## BaZnAl$_2$ (R3m)
r²SCAN results
Ba 5p electron count per atom (filled states): 6.0
barium 5p band centre (filled states only, Fermi level at zero): -13.85 eV
Zn 3d electron count per atom (filled states): 9.9
zinc 3d band centre (filled states only, Fermi level at zero): -7.82 eV
Al 3p electron count per atom (filled states): 2.8
aluminum 3p band centre (filled states only, Fermi level at zero): -2.79 eV

## Ga7Al3 (C2/m)
r²SCAN results
volume per atom: 17.1 Å³/atom

## RbHg(HF$_2$)F$_4$ (P-1)
r²SCAN results
electron mass 24° off the [11−1] direction: 28 mₑ

## Ti$_3$NbS$_8$ (R-3m)
r2SCAN+rVV10 results
remark: metallic, and in good metals electrons carry most of the heat
B/G ratio: 1.88
longitudinal elastic wave velocity (v$_l$): 4.59 km s⁻¹
shear sound velocity: 2.56 km s⁻¹
average sound velocity: 2.85 km s⁻¹
θ$_D$: 313 K
lower limit of lattice thermal conductivity: 0.74 W/m-K

## thermessaite (K$_2$Al(SO$_4$)F$_3$)
r²SCAN results
volume per atom: 14.1 Å³/atom
measured: volume = 13.97 Å³/atom (diffraction)

## Fe4CoIr7 (P-3m1)
r²SCAN results
E$_f$: -0.05 eV atom⁻¹

## TiMnPtGa (F-43m)
r²SCAN results
Ga 4s electron count per atom (filled states): 1.2
gallium 4s band centre (filled states only, Fermi level at zero): -7.89 eV
Ga 4p electron count per atom (filled states): 2.8
gallium 4p band centre (filled states only, Fermi level at zero): -3.98 eV

## La3AlCrS7 (P63)
r²SCAN results
largest local spin moment inside an integration sphere: 3.36 μ_B
energy difference E$_{non}$-AM − E$_{AM}$ between the most stable non-altermagnetic and altermagnetic orders: -149 meV per magnetic atom

## Mg2In5Bi4 (P2/m)
r2SCAN+rVV10 results
bismuth 6p band centre (filled states only, Fermi level at zero): -2.71 eV

## RbNa$_2$PS$_4$ (P-42$_1$c)
r2SCAN+rVV10 results
n-type DOS effective mass: 0.71 mₑ
effective conduction band density of states (300 K): 1.5e+19 per cm³
gap to the next-higher conduction band: 0.97 eV
m$_h$: 2.7 mₑ
m*$_{DOS}$,h: 3.3 mₑ
hole effective density of states (Nv) at 300 K: 1.5e+20 per cm³

## CdP$_2$ (P2$_1$/c)
r²SCAN results
n-type DOS effective mass: 0.30 mₑ
effective conduction band density of states (300 K): 4.2e+18 per cm³
gap to the next-higher conduction band: 0.47 eV
m$_h$: 0.44 mₑ
m*$_{DOS}$,h: 1.2 mₑ
hole effective density of states (Nv) at 300 K: 3.4e+19 per cm³

## Rb2Hg(CN)4 (Fd-3m)
r2SCAN+rVV10 results
E$_f$: 0.00 eV atom⁻¹

## Li2BaCd2Ge2 (R-3m)
r²SCAN results
resistivity × MFP, worst axis: 56.0 ×10⁻¹⁶ Ω m²

## Ca$_2$IrB$_{10}$ (Pbam)
r²SCAN results
L* value: 67
CIELAB red-green coordinate a*: -4
CIELAB b*: 5
colour coordinate C* (CIELAB): 6

## La$_2$IrGe$_3$ (Pmm2)
r²SCAN results
reflectance (λ = 450 nm): 47 %
reflectance (λ = 550 nm): 50 %
reflectance (λ = 633 nm): 52 %
reflectance (λ = 650 nm): 53 %

## BaSr4Mg5 (P4/mmm)
r²SCAN results
wavelength of the reflectance dip: 720 nm
reflectivity at the dip: 51 %

## Cs2Cd3SiAs4 (C222)
r2SCAN+rVV10 shifted to the HSE06 gap results
refractive index extrapolated to infinite wavelength: 3.00
high-frequency dielectric constant: 8.97
n(589 nm): 3.70
double refraction at long wavelengths: 0.327
birefringence at 589 nm: 0.941
direct absorption edge (α = 1 μm⁻¹): 1.57 eV

## Nb$_3$V(PO$_4$)$_6$ (P1)
HSE results
max. abs. magnetic moment per V atom (within atomic spheres): 1.55 μ_B

## Zn3As2O6 (Pbam)
r²SCAN results
shear modulus: 19.5 GPa
Young modulus: 52.2 GPa
Poisson's ratio: 0.34
crystal density: 4.26 g/cm3
bulk modulus under hydrostatic loading: 47.3 GPa
universal anisotropy index A^U: 0.78
measured: density = 4.28 g/cm³ (reinerite, calculated from X-ray cell)

## Pr$_3$Au$_3$Bi$_4$ (I-43d)
r2SCAN+rVV10 results
n-type DOS effective mass: 0.63 mₑ
effective conduction band density of states (300 K): 1.3e+19 per cm³
gap to the next-higher conduction band: 0.00 eV
m$_h$: 1.1 mₑ
m*$_{DOS}$,h: 6.3 mₑ
hole effective density of states (Nv) at 300 K: 3.9e+20 per cm³

## Ba$_3$Sr$_7$In$_4$ (C2/m)
r²SCAN results
stiffness matrix element C$_{46}$: 1.1 GPa

## Tl$_2$TcCl$_6$ (Fm-3m)
r2SCAN+rVV10 results
n-type DOS effective mass: 1.9 mₑ
effective conduction band density of states (300 K): 6.5e+19 per cm³
energy separation to the next conduction band of the same spin: 0.11 eV
m$_h$: 2.5 mₑ
m*$_{DOS}$,h: 3.9 mₑ
hole effective density of states (Nv) at 300 K: 2e+20 per cm³

## MnCo$_3$Zn$_2$ (Cmmm)
r²SCAN results
Bader volume averaged over Mn sites: 10.9 Å^3
Bader volume averaged over Co sites: 12.3 Å^3
Bader volume averaged over Zn sites: 11.6 Å^3

## Hf$_4$MoPd$_3$ (P4/mmm)
r²SCAN results
Hf 5d contribution to N(E$_F$) in states per eV per Hf atom: 0.94
Mo 4d contribution to N(E$_F$) in states per eV per Mo atom: 0.99
Pd 4d contribution to N(E$_F$) in states per eV per Pd atom: 0.29

## V$_2$MnNi$_9$ (P4/mmm)
r²SCAN results
local magnetic moment on V: 0.23 μ_B
local magnetic moment on Mn: 3.76 μ_B

## Sc2FeSi2 (Immm)
r²SCAN results
volume per atom: 16.3 Å³/atom

## Sr$_3$Ag$_7$Al$_2$ (R-3m)
r²SCAN results
interband imaginary permittivity ε″ at 3 eV: 3.3
interband imaginary permittivity ε″ at 5 eV: 4.3

## Hf2Pt9Sb (P4/mmm)
r²SCAN results
Hf 5d contribution to N(E$_F$) in states per eV per Hf atom: 0.16
Pt 5d contribution to N(E$_F$) in states per eV per Pt atom: 0.21
Sb 5s contribution to N(E$_F$) in states per eV per Sb atom: 0.040
Sb 5p contribution to N(E$_F$) in states per eV per Sb atom: 0.85

## LaRuSb$_2$ (P4/nmm)
r2SCAN+rVV10 results
Re ε$_r$ at 633 nm wavelength: -4.8
imaginary part of the dielectric function at 633 nm: 13

## Ca2GaTcO6 (P21/c)
r²SCAN results
O 2p electron count per atom (filled states): 5.1
oxygen 2p band centre (filled states only, Fermi level at zero): -3.64 eV

## La$_2$Ir$_2$Si$_2$B (C2/m)
r²SCAN results
V$_{zz}$(B): -2.37 ×10²¹ V/m²
B quadrupolar asymmetry parameter η$_Q$: 0.09
B quadrupolar coupling magnitude: 2.32 MHz
highest-frequency B NQR line: 1.16 MHz

## AgZn$_2$GaSe$_4$ (I-42m)
r²SCAN results
effective mass of electrons in the (001) plane: 0.12 mₑ
electron effective mass along c: 0.12 mₑ